First-principles data

[HSE] ZrSnSe4 [P-3m1]: calculated band-gap energy = 0.99 eV
[r²SCAN] YScAl(11-20) [P63/mmc]: work function φ = 3.59 eV
[r²SCAN] Ca2Ta2O7 (calcium pyrotantalate) [Fd-3m], (331) surface plane (remark: may be polar): surface energy γ = 1.58 J m-2
[RPBE] MgCu2-type BaPt2(100), slab: large: RPBE-calculated hydrogen adsorption energy ΔE_H* = -0.648 eV
[r²SCAN] C40 niobium disilicide(10-11): work function φ = 4.68 eV; vs expt.: NbSi2 (P6222): work function = 4.2 eV
[GGA-PBEsol] Mg3In2Ge3(100) [Pnma], different surface termination: surface energy γ = 0.56 J m-2
[r²SCAN] LaRh6Ge3Si [P-6m2]: bulk elastic modulus = 195 GPa
[r²SCAN] NaMg4P3 [R-3m], Ge_i: volume occupied by a single inserted Ge atom = 14.6 Å^3, change in total magnetic moment of the cell on adding one Ge atom = 0.00 μB
[r²SCAN] MgZr3Zn4 [I4/mmm] (remark: 40% if the elements aren't told apart): proportion of the equilibrium particle surface occupied by the dominant facet type = 29.5 %
[HSE] alpha-sodium metavanadate: calculated smallest direct gap = 5.06 eV, density = 2.83 g cm⁻³, E_hull (compound itself excluded from the hull) = -77 meV atom⁻¹; vs expt.: band gap = 3.1 eV (powder, 295 K, diffuse reflectance), density = 2.91 g/cm³ (α, monoclinic, single crystal, calculated from measured cell, X-ray density)
[r2SCANh] PbMg7Zn24O32 [P1]: net magnetization = 0.00 μB/atom
[r²SCAN] antiperovskite Fe3RhN(310) [Pm-3m]: work function φ = 4.15 eV
[r2SCAN+rVV10] La4ScTe5 [R-3m]: density = 6.45 g cm⁻³, E_hull (compound itself excluded from the hull) = 29 meV atom⁻¹, cohesive energy (E_coh) = 5.08 eV atom⁻¹, D(EF) = 0.69 per eV per atom
[r²SCAN] mu-phase Ta7Ni6: net magnetization = 0.00 μB/atom
[r²SCAN] Ca2Ni9Ga(100) [Cmmm]: work function φ = 3.77 eV
[derived from HSE06, and from the study of doping limits (r2SCAN+rVV10, against HSE06's band edges)] Y2MgTe4 [Imma]: Fermi energy range ΔEF between the two doping limits = 0.98 eV
[r²SCAN] Al8Ge [I4/mmm], S_i (remark: sensitive to the k-mesh): binding energy for single-S insertion = -1.03 eV
[r²SCAN] Pd5HgAs [P4/mmm]: calculated band-gap energy = 0.00 eV
[r2SCAN, with faces that a learned potential relaxed and DFT didn't] Zr2TiN [Immm]: E_form of a 5 nm particle from MLFF-relaxed slabs not re-relaxed in DFT = -0.735 eV atom⁻¹
[r²SCAN] Ta4MoFe(100) [Cmmm]: surface energy γ = 2.89 J m-2
[r²SCAN] NbCuAl [Amm2]: average volume per atom = 14.5 Å³ per atom
[r²SCAN] Tb3Si2S8I [C2/c], (20-1) surface: surface energy γ = 0.32 J m-2
[band alignment in G0W0 (on r2SCAN's bands)] alpha-niobium dioxide(100): quasiparticle ionisation energy (IE) from G_0W_0 = 5.02 eV, G0W0 electron affinity of the most stable surface = 3.75 eV
[r2SCAN+rVV10] YVO3 [Pnma], (121) surface: IP = 3.95 eV
[r2SCAN+U ΔSCF, scaled to measurement] Sr4Al6O12Se [I-43m]: estimated E_abs (Ce³⁺, lowest 4f→5d) = 3.80 eV
[r²SCAN] Al3O3N [R-3m]: self-trapped hole level depth = 2.11 eV, hole self-trapping energy = 0.799 eV
[r2SCAN+rVV10] Tl2HgCl8 [C2/m]: average volume per atom = 27.2 Å³ per atom
[r2SCAN+rVV10] GeNbTe6 [C2/m]: interlayer slip barrier per unit area = 5.80 meV Å⁻², interlayer sliding barrier (at the harder gap if there are two) = 5.80 meV Å⁻²
[r2SCAN+rVV10] Ca2HfO4 [Pbca]: elastic shear modulus = 67 GPa, modulus of elasticity = 174 GPa
[r²SCAN] monoclinic Ga2S3 [Cc], interstitial Ni: binding energy for single-Ni insertion = -0.74 eV, volume occupied by a single inserted Ni atom = -5.3 Å^3, change in total magnetic moment of the cell on adding one Ni atom = 0.00 μB
[r²SCAN] K2MgMoO2(PO4)2 [P1]: formation energy per atom = -2.51 eV atom⁻¹
[r2SCAN+rVV10] HfTeO5(100) [Cc] (remark: may be polar): surface energy γ = 1.54 J m-2